With r²SCAN+rVV10, from the optical spectrum, we obtain for trigonal CaCuZnP2 (calcium copper zinc phosphide) in P3m1 a plasma energy of the free electrons of 3.46 eV.
Calculations on rhombohedral ZrNI in R-3m with r²SCAN+D4 (remark: or more) yield an electron mass in the heaviest direction of 50 mₑ.
Calculations on rhombohedral LiSc(SO4)2 in R3 with r²SCAN+rVV10 yield a magnetic moment of 0.00 μB per atom.
With r2SCAN, we obtain for orthorhombic Rb2WN2F2 in Fmm2 a formation energy of -1.59 eV per atom.
Calculations on CoNbTe2 in Cmce with r²SCAN+rVV10 yield a volume of 22.7 Å³ per atom. In experiments on it, the volume is 22.05 Å³/atom (diffraction).
With r2SCAN, we obtain for ThBi in Fm-3m a formation energy of -0.74 eV per atom.
With r2SCAN, we obtain for rhombohedral NaSeCN in R3m a formation energy of -0.25 eV per atom.
Calculations on hexagonal Pt-Ag compound Pt2Ag3 in P6_3/mmc with r²SCAN+rVV10 yield a magnetic moment of 0.00 μB per atom.
With r2SCAN, we obtain for rhombohedral LiSc2H3O2 in R3m an electronic permittivity of 6.42, a lowest optical vibration of 170 cm⁻¹, a highest vibration at Γ, with the longitudinal shift of 1419 cm⁻¹, a largest principal refractive index of 2.62 and a largest principal Born charge of Sc of 4.37 e.
With r2SCAN, we obtain for Fe8Al3B6 in Cmmm a magnetic moment of 0.85 μB per atom.
Calculations on trigonal ordered K0.5Li0.5InSb in P3m1 with r²SCAN, averaged at 300 K yield a mean hole mass of 0.30 mₑ.
With PBEsol, we obtain for LaBiO2Cl2 in P4mm a volume of 18.6 Å³ per atom.
Calculations on NbIr4ZnB4 in P1 with r2SCAN yield a density of 14.04 g/cm³, a cohesive energy of 6.42 eV/atom and a states at Fermi level of 0.265 per eV per atom.
With r²SCAN+rVV10, we obtain for tetragonal CsBaAs (cesium barium arsenide) in P4/nmm a volume of 44.3 Å³ per atom.
Calculations on monoclinic BiMnSe2I in C2/m with r²SCAN+rVV10 yield a magnetic moment of 0.00 μB per atom.
Calculations on K2SrCu in R-3m with PBEsol yield a formation energy of -0.02 eV per atom.
With r2SCAN, we obtain for monoclinic Pd-Cu-Zn compound PdCu4Zn2 in C2/m a calculated band gap of 0.00 eV.
With r²SCAN+rVV10, we obtain for tetragonal Cd3Te2Br2 in P-4m2 a magnetic moment of 0.00 μB per atom.
Calculations on orthorhombic K-Au-Sn compound K3AuSn4 in Pmmn (temperature: 300) with Boltzmann equation in PET-MAD, on a structure that the potential relaxed and DFT didn't yield a mean lattice thermal conductivity at 300 K by the Boltzmann equation in a learned potential of 0.70 W/(m K), a lattice thermal conductivity in its best direction at 300 K by the Boltzmann equation in a learned potential of 1.09 W/(m K), a lattice thermal conductivity in its worst direction at 300 K by the Boltzmann equation in a learned potential of 0.49 W/(m K), a ratio of the best direction's lattice thermal conductivity to the worst's at 300 K by the Boltzmann equation in a learned potential of 2.24, a mean lattice thermal conductivity with one isotope of each element at 300 K by the Boltzmann equation in a learned potential of 0.70 W/(m K) and a mean width of the phonons, as a share of their frequency, at 300 K by the Boltzmann equation in a learned potential of 4.3 %.
With anisotropic Eliashberg theory in r²SCAN, we obtain for Ti2TcIn in P4/mmm a superconducting temperature by anisotropic Eliashberg theory in r2SCAN of 0.0 K.
With r2SCAN, we obtain for RbBiF6 in R-3 (remark: without LO-TO splitting) a highest zone-center phonon of 552 cm⁻¹.
Calculations on monoclinic BAsO4 in P2/c with r2SCAN yield a density of 3.95 g/cm³, an energy above competing phases of 39 meV/atom and a cohesive energy of 5.19 eV/atom. As measured, BAsO4 (I-4) has a density of 3.64 g/cm³.
Calculations on tetragonal SrPtH4 (strontium platinum hydride) in P4/mmm with HSE06 yield a calculated least direct gap of 1.05 eV.
With r²SCAN+rVV10, we obtain for orthorhombic ordered ZrI1.5Br0.5 in Pmn2_1 (remark: or more) an electron mass in the heaviest direction of 50 mₑ.
With r²SCAN+rVV10, we obtain for orthorhombic ZnSb2 (zinc antimonide) in C222_1 a volume of 32.3 Å³ per atom.
Calculations on monoclinic RbVTeO6 in C2 with r2SCAN (remark: without LO-TO splitting) yield a highest zone-center phonon of 969 cm⁻¹.
Calculations on monoclinic Na3SbO4 in P2/c with r²SCAN+rVV10 yield a calculated band gap of 3.09 eV.
With r2SCAN, we obtain for trigonal Mg-Ga compound Mg5Ga3 in P-31m a volume of 21.3 Å³ per atom.
Calculations on orthorhombic Pd-Pt-Cd-Tl compound Pd2PtCdTl2 in Cmmm with r2SCAN yield a density of 12.09 g/cm³, a cohesive energy of 3.45 eV/atom and a states at Fermi level of 0.33 per eV per atom.
With r2SCAN, we obtain for cubic SmVO4 (samarium vanadium oxide) in Ia-3d a volume of 13.8 Å³ per atom. In the lab, SmVO4 (I41/amd) shows a volume of 13.89 Å³/atom (diffraction).
With G0W0 from r²SCAN (with r²SCAN's spin-orbit coupling added), we obtain for LiTlMg2Te3 in P3m1 a calculated least direct gap by G0W0 with spin-orbit coupling of 3.07 eV and a calculated excess of the least direct gap over the band gap by G0W0 with spin-orbit coupling of 0.60 eV.
Calculations on Heusler Fe2TiSn with r2SCAN yield a density of 8.01 g/cm³, a cohesive energy of 4.43 eV/atom and a states at Fermi level of 0.552 per eV per atom.